Within r2SCAN, RbHf4N5 [R3m] is found to have a volume of 13.3 Å^3/atom.
NaLiSnTe2 [Pnma] was studied in r2SCAN+rVV10, where its volume equals 28.9 Å^3/atom.
Within r2SCAN, Sc2GeSe [R-3m] is found to have a volume of 20.9 Å^3/atom.
TlNbTeO6 [Ima2] was studied in r2SCAN, where its volume equals 15.3 Å^3/atom.
MoRh2Pt6 [P-31m] was studied in r2SCAN, where its volume equals 14.9 Å^3/atom.
MgZnSiO4 [Pnma] was studied in HSEsol, where its volume equals 10.3 Å^3/atom.
GaZr4Si2Te4 [P2/m] (non-spin-polarized) was studied in r2SCAN, where its volume equals 26.0 Å^3/atom.
Within r2SCAN, Sc12AlSe16 [P-4m2] is found to have a volume of 22.2 Å^3/atom.
Within optB88-vdW, MoTc7As15Te [Pm] is found to have a volume of 18.3 Å^3/atom.
Sc2WAl3 [P4/mmm] was studied in r2SCAN, where its volume equals 17.7 Å^3/atom.
Within optB88-vdW, BaMgBiI [P-3m1] is found to have a volume of 40.2 Å^3/atom.
Na2Ti4Nb4VN11 [R-3m] was studied in r2SCAN, where its volume equals 10.4 Å^3/atom.
LuTi8O6 [P2/m] was studied in r2SCAN, where its volume equals 12.6 Å^3/atom.
Ag2Sn5Te7 [P-1] was studied in r2SCAN, where its volume equals 29.6 Å^3/atom.
Re3B [Cmcm] was studied in r2SCAN, where its volume equals 12.3 Å^3/atom. In experiments on Re3B (Cmcm), the volume is 12.21 Å³/atom (diffraction).
Ni7MnO8 [Fm-3m] was studied in r2SCANh, where its volume equals 9.2 Å^3/atom.